| Formula | Space group | Case | Theory | Remark | Result | measured |
|---|---|---|---|---|---|---|
| Ba4 O5 Zn1 | I4, tetragonal | - | MACE-MPA-0 (machine-learned potential) | - | ΔHf -2.3 eV/atom | - |
| Al1 La2 O1 Sr1 | P4/mmm, tetragonal | - | OFR2 | - | ΔHf -1.3 eV/atom | - |
| Hg1 Se1 Te2 Zn2 | Imm2, orthorhombic | - | Stillinger-Weber (force field) | - | G_VRH 21.34 GPa; E_VRH 56.77 GPa; Poisson's ratio (Voigt–Reuss–Hill average) 0.330; isotropic aggregate VP 3.584 km/s; transverse sound velocity vt of the polycrystalline aggregate 1.806 km/s; θD^el 198.2 K | - |
| Ag2ZnPbS4 | I-42m | at 3 GPa | HSE | - | lowest optical phonon frequency at Γ (imaginary shown as negative) 38.90 cm-1 | - |
| ordered Hg0.75Cd0.25Se0.5Te0.5 | R3m, rhombohedral | - | LDA | - | lowest optical phonon frequency at Γ (imaginary shown as negative) 16.98 cm-1 | - |
| Hg1 Mo1 Ru1 | I4mm, tetragonal | - | OFR2 | - | ΔHf 0.3 eV/atom | - |
| Al1 B1 P2 | P3m1, trigonal | uniaxial [1-100] strain of +1.5% | HSE | - | calculated bandgap 1.2 eV | - |
| ordered GaSb0.4As0.6 | Cm, monoclinic | - | r²SCAN | - | volume per atom 25 Å³/atom | - |
| P1 S1 Se2 Zn1 | P-1, triclinic | - | evGW0@PBEsol | - | calculated bandgap 2.7 eV | - |
| Bi3 Sb1 Se3 Te3 | R3m, rhombohedral | - | PET-MAD-S 1.6+D3(BJ) (machine-learned potential) | - | lowest optical phonon frequency at Γ (imaginary shown as negative) 17.15 cm-1 | - |
| Mo5 Nb3 | Cmmm, orthorhombic | - | GGA-PBEsol | - | resistivity ρ at 300 K 4 uOhm cm | - |
| CaRuO4 | I41/a | -1% biaxial strain in the (001) plane | HSE | - | calculated bandgap 2.0 eV | - |
| BeCdZn2Te4 | R3m | - | HSE | - | calculated lowest direct bandgap 2.027 eV | - |
| As1 Mg1 Ru1 | P4/nmm, tetragonal | - | GGA-PBEsol | - | C33 176.4 GPa; C44 19.47 GPa; direction-averaged Drude plasma frequency 3.871 eV; basal-plane Drude plasma energy ħω_p 4.397 eV; c-axis Drude plasma frequency 2.507 eV; product of resistivity and electron mean free path, averaged over directions 13.29 10⁻¹⁶ Ω m² | - |
| R-niobium pentoxide | - | uniaxial [001] strain of -3% | GGA-PBEsol | without LO-TO splitting | highest phonon wavenumber at q = 0 (without LO–TO splitting) 805 cm-1 | unstrained Nb2O5 (N, C2/m): highest zone-centre phonon = 995 cm⁻¹ (298 K) |
| C1 N3 Ti4 | R-3m, rhombohedral | - | vdW-DF3-opt2 | - | ΔHf -1.7 eV/atom | - |
| delta′-dititanium nitride | - | - | WC | - | average DOS within approximately ±0.2 eV of the Fermi level 0.421 states/eV per atom | - |
| Hf1 S1 Se5 Ti1 Zr1 | Cm, monoclinic | - | r2SCAN+D3(BJ) | - | average distance from S to its 3 nearest neighbors 2.473 Å; average distance from Se to its 3 nearest neighbors 2.644 Å | - |
| ordered Mg0.5Cd0.5GeAs2 | I-4, tetragonal | uniaxial [100] strain of -1% | r²SCAN | - | volume per atom 25 Å³/atom | - |
| Cu2Sb-type MnGeAl | P4/nmm, tetragonal | - | r²SCAN | - | calculated bandgap 0.0 eV | band gap = 0 eV (metallic, no gap) |
| C1 Ge1 Si2 | C2/m, monoclinic | - | HSE | - | volume per atom 15 Å³/atom | - |
| VMo3Cu4Al4 | I4mm | at 8 GPa | LDA | - | average DOS within approximately ±0.4 eV of the Fermi level 0.488 states/eV per atom | - |
| cubic perovskite BaFeO3 | - | - | v2-sregTM | - | calculated bandgap 0.0 eV | - |
| ordered Zn0.2Cd0.8S0.4Te0.6 | R3m, rhombohedral | - | GGA-PBEsol | - | incompressibility 49 GPa | - |